Task: estimate the DFT (PBEsol) result for BInPSb [R3m] (-1.5% equibiaxial strain in (0001)).
Answer: shear sound speed (polycrystalline) 2.947 km s⁻¹ and Θ_D (elastic) 353.8 K

Task: estimate the DFT (PBEsol) result for ILi [Fm3̄m].
Answer: lattice parameter a 5.902 Å, density ρ 4.323 g/cm3, avg. NN distance r_NN 2.951 Å and min. NN distance for Li 2.951 Å
Experiment gives ILi (Fm-3m) a = 6 Å (rock salt, X-ray diffraction) and a density of 4.06 g/cm³ (B1).

Q: What does BLYP give for CHf₂N [R3m]?
A: The E_form is -1.14 eV per atom.

Q: What does SevenNet-0 (machine-learned potential) give for BN [F4̄3m] (uniaxially strained by -1% along [110])?
A: The strain energy per atom is 1.154 meV/atom and the stress along the uniaxial loading direction (positive for tension) is -6.270 GPa.

Task: estimate the DFT (PBEsol) result for CaMg2Sb2 [C2/m].
Answer: compression modulus 43 GPa

Q: What does DFT (PBEsol) give for GaN₂Y [P4̄m2] (-3% equibiaxial strain in (001))?
A: The electron effective mass m* is 0.23 m₀.

Q: What does rVV10 give for CsCl-type CuSc?
A: The computed band gap is 0.00 eV.
In the lab, it shows a band gap of 0 eV (CsCl type, a metal, no gap).

Task: estimate the HSE06@PBE result for AlGaN₂ [P3m1].
Answer: computed lowest direct bandgap 4.198 eV

Task: estimate the DFT-LDA result for CsCl-type ZnZr (remark: doubtful).
Answer: Fermi-surface average of v_F 2.989 10⁵ m/s

Q: What does HSE06@PBE give for MgGeN2 [R-3m]?
A: The computed lowest direct bandgap is 4.159 eV.
Experimentally, MgGeN2 (Pna21) has a band gap of 4.28 eV (film, optical transmittance).

Task: estimate the r2SCAN meta-GGA result for hexagonal B₂Mg.
Answer: basal-plane ρλ 8.727 10⁻¹⁶ Ω m², bulk resistivity × MFP, c direction 10.80 10⁻¹⁶ Ω m², speed of sound (longitudinal, polycrystalline) 11.05 km s⁻¹, shear sound speed (polycrystalline) 6.959 km s⁻¹ and Θ_D (elastic) 1075 K
Measurements on it find a Debye temperature of 900 K (calorimetric, specific heat).

Task: estimate the PBEsol+D3(BJ) result for CaZn₅ [P6/mmm].
Answer: E_form -0.23 eV per atom
Experimentally, it has a formation enthalpy of -33 kcal/mol, or -0.239 eV/atom (hexagonal, 298 K).